[WC] Ge (I41/amd): computed Eg = 0.0 eV
[PBE] cubic diamond (C), (111) surface plane, 10.3-Å-thick slab passivated with hydrogen: computed Eg = 2.8 eV [experiment: bulk C (diamond, Fd-3m): band gap = 5.3 eV (300 K)]
[PBE+D3(BJ)] (11-20)-oriented Ga2PAs surface (P3m1), 5.9 Å thick layer: computed Eg = 0.9 eV [experiment: bulk GaP0.5As0.5 (alloy, F-43m): band gap = 2.05 eV]
[GW (G₀W₀@PBEsol)] InGaP2 (Cm): computed Eg = 1.4 eV [experiment: In0.5Ga0.5P (alloy): band gap = 1.99 eV (13 K, direct)]
[HSEsol] LiGaTe2, (11-20) film, about 11 Å thick (on the ordered crystal's own axes), with S for the outermost Te: computed Eg = 1.5 eV
[HSE06] (11-20)-oriented Pb2SSe surface (R-3m), 4.3 Å thick layer: computed Eg = 2.3 eV [experiment: bulk PbS0.5Se0.5 (alloy, Fm-3m): band gap = 0.33 eV (300 K)]
[WC] (001)-oriented Rb2CaH4 surface (I4/mmm), 7.3 Å thick layer: computed Eg = 3.0 eV
[GW (G₀W₀@PBE)] rock-salt SrS (Fm-3m): computed Eg = 3.9 eV [experiment: band gap = 4.3 eV (rock salt, indirect)]
[HSE06@PBE] Sr2HfZrO6 (R3m): computed Eg = 5.4 eV
[PBEsol] (100)-oriented ThRh2Si2 surface (I4/mmm), 4.1 Å thick layer: computed Eg = 0.0 eV
[PBEsol] (001)-oriented Te11Se surface (C2), 17.7 Å thick layer: computed Eg = 0.0 eV
[PBE0@PBE] (001)-oriented LiAlO2 surface (P41212), 14.1 Å thick layer: computed Eg = 6.4 eV
[PBEsol] CoNiCu (Imm2): computed Eg = 0.0 eV
[PBEsol] AlB3Sb3As (R3m): computed Eg = 0.0 eV
[HSE06@PBE] (001)-oriented pyrite-type HAlO2 surface, 4.8 Å thick layer: computed Eg = 6.0 eV
[PBE+D3] (110)-oriented SnGeO4 surface (I41md), 7.0 Å thick layer: computed Eg = 1.6 eV
[PBEsol0] Sc2TaNbO8 (P2): computed Eg = 5.9 eV
[SCAN] Cs2AlGaS4 (C2): computed Eg = 3.7 eV
[PBEsol] CdZnPF (P-6m2): computed Eg = 0.0 eV
[PBE] (100)-oriented InGa2PAs2 surface (I-4m2), 4.0 Å thick layer: computed Eg = 1.2 eV
[PBE0@PBE] HfZrS2Se2 (P2/m), free-standing 2D crystal, 1-layer slab: computed Eg = 2.1 eV
[HSE06] zinc-blende CdS: computed Eg = 2.2 eV [experiment: band gap = 2.48 eV (cubic)]
[r2SCAN] (100)-oriented VOTe surface (Cmmm), 12.8 Å thick layer: computed Eg = 0.0 eV
[PBEsol] Mg5Zn3 (Amm2): computed Eg = 0.0 eV